| Crystal | Symmetry | Case | lab value | Method | Remark | Result |
|---|---|---|---|---|---|---|
| Na2CO3 | C2/m | - | - | r2SCAN meta-GGA | - | shortest center-to-vertex distance in the O coordination polyhedron 1.286 angstrom; maximum first-shell bond length around oxygen 1.288 angstrom |
| ordered W$_{0.5}$Mo$_{0.5}$S$_{1.25}$Se$_{0.75}$ | P3m1, no. 156 | +1.2% biaxial strain in the (0001) plane | - | rVV10 | - | atomic volume 20 Å³/atom |
| NbTa$_{2}$Li$_{3}$O$_{9}$ | P-3m1, no. 164 | - | - | DFT (PBE) | - | calculated energy band gap 2.0 eV |
| potassium yttrium tetrafluoride | R-3m, no. 166 | -3.6% uniaxial strain along [11-20] | unstrained KYF4 (P32): volume = 15.83 Å³/atom (293 K, diffraction) | PET-MAD-S 1.6 (machine-learned potential) | - | atomic volume 16 Å³/atom |
| tungsten mononitride | P6$_{3}$mc, no. 186 | - | WN (δ, WC-type, P-6m2): formation enthalpy = -24.5 kJ/mol (298 K) | DFT (PBEsol) | - | formation enthalpy -0.4 eV per atom |
| FeCs$_{2}$AsI | Ima2, no. 46 | - | - | PET-OMat-S (machine-learned potential) | doubtful: it relaxed to a cell whose proportions differ from the given one's by over 8% | frequency of the lowest Γ-point optical mode (negative values denote imaginary frequencies) 26.97 cm-1 |
| rhombohedral lithium metaniobate | R3c, no. 161 | - | - | DFT (PBE) | doubtful: it includes the strain energy of another functional's geometry | E − E(R-3c) -32.31 meV/atom |
| Al$_{2}$MnVB$_{2}$ | Amm2, no. 38 | -1% biaxial strain in the (001) plane | - | DFT (PBEsol) | - | atomic volume 10 Å³/atom |